DFT results

Ho₅Tl₃ (P6₃/mcm) | r²SCAN | volume: 28 Å³ per atom
AlFeO₂ (R3̄m) | r²SCAN+U | volume: 10 Å³ per atom
Mg3BN3 (Cmcm) | r²SCAN | volume: 10 Å³ per atom; vs experimental value: Mg3BN3 (P63/mmc): volume = 12.46 Å³/atom (diffraction)
AsIn₃Se₄Zn (P1) | r²SCAN | volume: 28 Å³ per atom
Ba₃O₉Os₂ (R3̄m) | GGA-PBE | volume: 14 Å³ per atom
PON (P41) | r²SCAN | volume: 12 Å³ per atom
O₄RhV (I4₁md) | r²SCAN | volume: 10 Å³ per atom
Al₂F₂O₈Si₃ (Cm) | r²SCAN | volume: 13 Å³ per atom
Al₂Cu₃Gd (Cmmm) | r²SCAN | volume: 16 Å³ per atom
N₅NaTa₃ (Cmcm) | GGA-PBE | volume: 12 Å³ per atom; vs experimental value: volume = 11.69 Å³/atom (diffraction)
Br₂CoSe (Fdd2) | r²SCAN+rVV10 | volume: 24 Å³ per atom
EuNi₂ (Fd3̄m) | r²SCAN | volume: 16 Å³ per atom